First-principles data

InGa4P2N2Sb (Cm), at 2.5 GPa by DFT-r2SCAN -> longest Sb–X distance (X = first-shell neighbor) 2.588 Å, volume change -2.490 %
Eu2H3Br (P-3m1) by DFT-HSE06 -> calculated band gap 1.01 eV
RhPd4Zn5 (P4/mmm), +1% uniaxial strain along [001] by DFT-PBEsol -> calculated band gap 0.00 eV
Mn3As (Pm-3n) by HISS -> calculated band gap 0.00 eV
Cd2SiO4 (I4/mmm) by MACE-MPA-0 (machine-learned potential) -> bulk modulus K 166 GPa [observed: Cd2SiO4 (Fddd): bulk modulus = 119.2 GPa (single crystal, 298 K, single-crystal X-ray diffraction in a diamond-anvil cell to 9.51 GPa)]
YGaPbSi (P4/mmm) by DFT-HSE06 -> E_f -0.36 eV atom⁻¹
beta-tin, -1.2% uniaxial strain along [001] by PBEsol+D3 -> calculated band gap 0.00 eV [observed: unstrained Sn (I41/amd): band gap = 0 eV (a metal, no gap)]
CuAg3Al3 (R3m) by PET-OMat-S (machine-learned potential) (remark: without LO-TO splitting) -> highest optical phonon frequency at Γ 299 cm-1
Y4TiP5 (I4/m) by PET-OMat-S (machine-learned potential) -> E_f -1.48 eV atom⁻¹
Mg2HfGeO6 (R3), R3 order with 54% unlike pairs by DFT-PBEsol -> E − E(R3 order, 46% unlike pairs) 20.08 meV/atom
Cu4PbSiS4Se2 (Cm), -3.6% biaxial strain in the (001) plane by DFT-PBEsol -> density of states N(E) averaged over approximately EF ± 0.4 eV 0.325 states/eV per atom, strain energy per atom 18.66 meV/atom, direction-averaged in-plane stress σip (positive for tension) -4.169 GPa
GdCuF6 (R-3m) by MS-PBEl -> net magnetization 1.12 μ_B/atom
NdRh6Ge4 (P-6m2), at 12 GPa by DFT-r2SCAN -> density of states N(E) averaged over approximately EF ± 0.4 eV 0.365 states/eV per atom
MnGaSi (Pnma) by HSEsol (remark: doubtful) -> CBM effective mass 0.81 m₀
LaCo3CuC (P6/mmm) by DFT-r2SCAN -> density of states N(E) averaged over approximately EF ± 0.4 eV 0.739 states/eV per atom
ZrSnO4 (Pmm2) by MACE-MPA-0+D3(BJ) (machine-learned potential) -> E_f -2.70 eV atom⁻¹
GeBr2 (P63mc) by r2SCAN+rVV10 -> density 4.425 g/cc, ⟨dNN⟩ 2.812 Å, lattice constant a 3.988 Å, c-axis lattice parameter 12.67 Å, average distance from the Br site to its 3 nearest neighbors 2.812 Å
BaNiPb3 (I4mm) by DFT-r2SCAN -> density of states N(E) averaged over approximately EF ± 0.2 eV 0.387 states/eV per atom, shear modulus (VRH average) 23.88 GPa, Hill Young's modulus EH 62.07 GPa, second-order elastic constant C11 83.28 GPa, second-order elastic constant C12 37.72 GPa, second-order elastic constant C13 35.08 GPa
Y6PbGe3Si4 (P1), -3% biaxial strain in the (001) plane by MACE-MPA-0 (machine-learned potential) -> average volume per atom 21.7 Å^3/atom
Ti4FeRh (P4/mmm), -1.5% uniaxial strain along [110] by DFT-r2SCAN -> density of states N(E) averaged over approximately EF ± 0.2 eV 0.748 states/eV per atom, strain energy per atom 2.165 meV/atom, axial stress under uniaxial loading (tensile positive) -2.767 GPa
Ga2Al3N3P2 (R3m) by DFT-HSE06 -> density of states N(E) averaged over approximately EF ± 0.2 eV 0.024 states/eV per atom
Ga4Al3N4As3 (R3m) by PET-OMAD-S (machine-learned potential) -> shear modulus (VRH average) 36.05 GPa, Hill Young's modulus EH 96.75 GPa, second-order elastic constant C11 135.5 GPa, second-order elastic constant C12 73.99 GPa, second-order elastic constant C13 72.08 GPa, second-order elastic constant C33 233.0 GPa
TaCo6Ge5 (Cmmm) by PET-OMat-S (machine-learned potential) -> E_f -0.09 eV atom⁻¹
Au2CdSiSe2Te2 (Fmm2) by DFT-r2SCAN -> E_f -0.20 eV atom⁻¹
CrNi5C2N2 (Cm) by DFT-r2SCAN -> shortest N–neighbor distance in the first coordination shell 1.899 Å, longest N–X distance (X = first-shell neighbor) 2.067 Å
ordered Mg0.25Zn0.5Hg0.25S (I-4) by PET-MAD-S 1.6+D3(BJ) (machine-learned potential) -> E_f -1.02 eV atom⁻¹
Ge3Sc2Se2Te4 (R3m) by r2SCAN+rVV10 -> average volume per atom 26.9 Å^3/atom
Pd4Cd3Al (I4/mmm) by DFT-PBEsol -> average volume per atom 15.9 Å^3/atom
carbon dioxide (Cmce) by BEEF-vdW -> calculated band gap 6.44 eV
Tl2MnSiTe4 (I-42m) by DFT-r2SCAN -> net magnetization 0.00 μ_B/atom
CoNiW2P4 (P-3m1) by SevenNet-0 (machine-learned potential) -> bulk modulus K 180 GPa
MgFe2TaO6 (R3) by DFT-HSE06 (remark: not the ground state) -> largest local magnetic moment (spin contribution) 4.178 μB